Comparing methods with experiment: lattice constant a

cubic Laves phase LaPt2
- calculated, HSE06 hybrid DFT: 7.804 Å
- calculated, DFT (PBE): 7.864 Å
- calculated, r2SCAN meta-GGA: 7.821 Å
- calculated, PBE0: 7.806 Å
- calculated, r2SCAN+rVV10: 7.788 Å
- lab: 7.774 Å (diffraction)
- lab: 7.781 Å (diffraction)

ilmenite-type LiAsO3
- calculated, DFT (PBE): 4.894 Å
- calculated, DFT (PBEsol): 4.846 Å
- calculated, DFT-LDA: 4.805 Å
- calculated, r2SCAN meta-GGA: 4.816 Å
- lab: 4.808 Å (trigonal)

NdAsO4 (I41/a)
- calculated, DFT (PBEsol): 5.102 Å
- lab: 5.105 Å (X-ray diffraction)

cubic ReO3 (Pm-3m)
- calculated, DFT (PBE): 3.775 Å
- calculated, DFT (PBEsol): 3.747 Å
- calculated, r2SCAN meta-GGA: 3.747 Å
- lab: 3.734 Å (simple cubic)

Ga3PO7 (R3m)
- calculated, DFT (PBEsol): 7.917 Å
- calculated, r2SCAN meta-GGA: 7.903 Å
- calculated, DFT-LDA: 7.843 Å
- calculated, DFT (PBE): 8.015 Å
- lab: 7.897 Å (293 K, diffraction)

Cs3PdF5 (P4/mbm)
- calculated, r2SCAN meta-GGA: 7.864 Å
- lab: 7.848 Å (tetragonal, single crystal)

FePSe3 (R-3)
- calculated, r2SCAN+rVV10: 6.083 Å
- lab: 6.26 Å (single crystal)
- lab: 6.273 Å (154 K)

CsCdN3O6 (R3)
- calculated, DFT (PBEsol): 7.713 Å
- calculated, HSE06 hybrid DFT: 7.818 Å
- lab: 7.731 Å (diffraction)
- lab: 7.72 Å (powder X-ray diffraction)

magnesite (MgCO3) (R-3c)
- calculated, DFT (PBEsol): 4.648 Å
- calculated, MS2: 4.631 Å
- calculated, HSE06 hybrid DFT: 4.634 Å
- calculated, PBE0: 4.633 Å
- calculated, DFT-LDA: 4.598 Å
- lab: 4.633 Å (magnesite)

hexagonal Sb2Te (P-3m1)
- calculated, r2SCAN+rVV10: 4.312 Å
- calculated, r2SCAN+D3(BJ): 4.308 Å
- calculated, PBE+D3(BJ): 4.307 Å
- calculated, DFT-LDA: 4.29 Å
- lab: 4.272 Å
- lab: 4.274 Å (trigonal)

Zr2AlSb3 (P-4m2)
- calculated, r2SCAN meta-GGA: 3.939 Å
- lab: 3.916 Å (295 K, powder X-ray diffraction)

Fe3S (I-4)
- calculated, DFT (PBEsol): 8.927 Å
- lab: 9.144 Å (powder, Powder X-ray diffraction)